Simulation summary

[PBE+D4] Mg3Zn5S7Se (P3m1), biaxial ε_∥ = -2%, (11-20) plane: calculated band gap = 1.74 eV
[vdW-DF2] Ta3W3C5 (Cm), keeping the Hf3W3C5 lattice: calculated band gap = 0.00 eV
[PBEsol] Sr3BAsO3 (P6_3/mmc): calculated band gap = 1.79 eV
[r2SCAN] LaIn3B4O12 (R32): calculated band gap = 3.85 eV
[MS2] BaBSiH (P3m1): calculated band gap = 0.00 eV
[WC] CdZn9 (Amm2), +1.5% biaxial strain in the (001) plane, other dimensions held: calculated band gap = 0.00 eV
[GW (G₀W₀@PBE)] α-CsCl (Pm-3m): calculated band gap = 7.95 eV; vs observed: band gap 8.3 eV (CsCl type, mostly low-temperature values)
[LDA] InBAl2As4 (Pm): calculated band gap = 0.51 eV
[GW (G₀W₀@PBE)] α-germanium selenide, biaxial ε_∥ = -0.8%, (100) plane: calculated band gap = 0.71 eV; vs observed: unstrained GeSe (orthorhombic, Pnma): band gap 1.1 eV (indirect)
[MS2] Ag2In (P6_3/mmc), under an applied pressure of 10 GPa: calculated band gap = 0.00 eV
[HSE06@PBE] PbCaHf2O6 (I-42m): calculated band gap = 4.75 eV
[BLYP] W2SO9 (Cmmm): calculated band gap = 0.00 eV
[HSE06] A-type Y2O3 (P-3m1): calculated band gap = 5.67 eV; vs observed: Y2O3 (Ia-3): band gap 5.6 eV (approximate)
[PBE+D3(BJ)] Au4CuAgSn6 (P3m1): calculated band gap = 0.00 eV
[PBEsol] LaPd2Sb2 (P4/nmm), biaxial ε_∥ = +0.5%, (100) plane: calculated band gap = 0.00 eV; vs observed: unstrained LaPd2Sb2 (P4/nmm): band gap 0 eV (a metal, no gap)
[WC] Cd3Se2Te (P3m1), P3m1 site ordering, fraction of unlike pairs = 33% (remark: doubtful: the gap is so narrow that the bands may be crossed or inverted): calculated band gap = 0.03 eV
[PBEsol] Na2TaNbO6 (R3), biaxial ε_∥ = +3%, (0001) plane: calculated band gap = 2.59 eV
[PBEsol] SnO2 (tin dioxide), atomically thin sheet: calculated band gap = 2.84 eV
[LDA] HfZrS2Se2 (Cm), +2.25% uniaxial strain along [001]: calculated band gap = 0.35 eV
[HSE06@PBE] NaYZr2O6 (Amm2): calculated band gap = 4.94 eV
[PBE+D3(BJ)] Li3LaBi2 (P-3m1): calculated band gap = 0.00 eV
[PBE0] Na3MnCPO7 (P2_1/m), uniaxial [001] strain of +2%: calculated band gap = 5.15 eV
[LDA] CuBr (copper(I) bromide), atomically thin sheet: calculated band gap = 1.61 eV
[PBEsol] CsTe2O6 (R-3m): calculated band gap = 0.45 eV; vs observed: band gap 1.36 eV (powder, diffuse reflectance)